WC run on Fe2CoPdB2 (#8) finished: theoretical VBM–CBM gap = 0.00 eV
MACE-MPA-0 (machine-learned potential) run on ScSn2TaO6 (Pmm2) (remark: without LO-TO splitting) finished: maximum zone-center phonon frequency (no LO-TO splitting) = 739 cm⁻¹
PBEsol run on Ta3CN2 (#44), Imm2 chemical order, 33% hetero-pairs finished: formation energy = -1.02 eV per atom
PET-MAD-S 1.6 (machine-learned potential) run on rutile GeO2 (P42/mnm), +4.5% shear strain between [100] and [001] (remark: without LO-TO splitting) finished: maximum zone-center phonon frequency (no LO-TO splitting) = 844 cm⁻¹; vs experiment: unstrained GeO2 (rutile-type, P42/mnm): highest zone-centre phonon 873 cm⁻¹ (300 K, micro-Raman spectroscopy)
PBEsol run on InAlAsSb (Pmm2), +3.6% uniaxial strain along [001] (remark: without LO-TO splitting) finished: maximum zone-center phonon frequency (no LO-TO splitting) = 324 cm⁻¹
PBEsol run on B4N3P (#38) finished: formation energy = -0.66 eV per atom
r2SCAN run on NiSi (#59) finished: polycrystalline shear wave velocity = 3.503 km/s, θD from elastic constants = 519.7 K; vs experiment: NiSi (Pnma): Debye temperature 497 K (single crystal, calorimetric, T^3 term of the low-temperature specific heat)
PBE+U run on SrTlVF6 (#163) finished: lattice constant a = 6.156 Å, lattice parameter c = 9.675 Å